First-principles data

At the r²SCAN level, HfWO4 (P-1) shows a volume of 12 Å³/atom.

According to r²SCAN, Fe7Ni5 (P4/mmm) has a volume of 11 Å³/atom.

At the r²SCAN level, Sc3FeGe3 (C2/m) shows a volume of 18 Å³/atom.

At the r²SCAN level, TlSr2IrO6 (P-1) shows a volume of 14 Å³/atom.

According to r²SCAN, Ta2MoOs (Fm-3m) has a volume of 16 Å³/atom.

At the r²SCAN level, Ti4Ge3Si (P21/m) shows a volume of 16 Å³/atom.

According to HSE, MnUO4 (Cmmm) has a volume of 13 Å³/atom. In experiments on MnUO4 (Imma), the volume is 13.06 Å³/atom (diffraction).

At the r2SCAN+U level, KCrF3 (C2/m) shows a volume of 15 Å³/atom. As measured, it has a volume of 14.55 Å³/atom (diffraction).

According to r²SCAN, ErPSe4 (P-1) has a volume of 28 Å³/atom.

At the r2SCAN+rVV10 level, Cs2(N3)Cl (P4/mbm) shows a volume of 25 Å³/atom.

At the r²SCAN level, RhSb (Pnma) shows a volume of 19 Å³/atom. As measured, it has a volume of 18.23 Å³/atom (diffraction).

At the r²SCAN level, La4O4Se3 (Amm2) shows a volume of 21 Å³/atom. In experiments on it, the volume is 21.02 Å³/atom (298 K, diffraction).

According to LDA, A15 Mo3Ir has a volume of 15 Å³/atom.

At the HSE06+D3 level, hexagonal CdSe shows a volume of 28 Å³/atom. Experimentally, it has a volume of 28.05 Å³/atom (diffraction).

At the r²SCAN level, ZnIn2Se4 (I-4) shows a volume of 27 Å³/atom. When it is measured, the volume is 26.60 Å³/atom (diffraction).

At the r²SCAN level, FeB-type MnB (Pnma) shows a volume of 8 Å³/atom. As measured, MnB (Pnma) has a volume of 8.58 Å³/atom (diffraction).

At the r²SCAN level, thortveitite-type In2Ge2O7 (C2/m) shows a volume of 13 Å³/atom. Measurements on In2Ge2O7 (C2/m) find a volume of 12.54 Å³/atom (diffraction).

According to r²SCAN, Sr2Fe(CN)2 (Ibam) has a volume of 14 Å³/atom.

According to rev-vdW-DF2, PdThSe2 (P3m1) has a volume of 26 Å³/atom.

According to r2SCANh, Si2BP (I-42d) has a volume of 15 Å³/atom.

According to r²SCAN, YPtSb (F-43m) has a volume of 24 Å³/atom. Experiment gives it a volume of 23.05 Å³/atom (diffraction).

According to r²SCAN, FeCo5Ga6 (Immm) has a volume of 12 Å³/atom.

At the r²SCAN level, ScVMo (Imma) shows a volume of 18 Å³/atom.

According to r²SCAN, KIrSe2 (P-3m1) has a volume of 23 Å³/atom.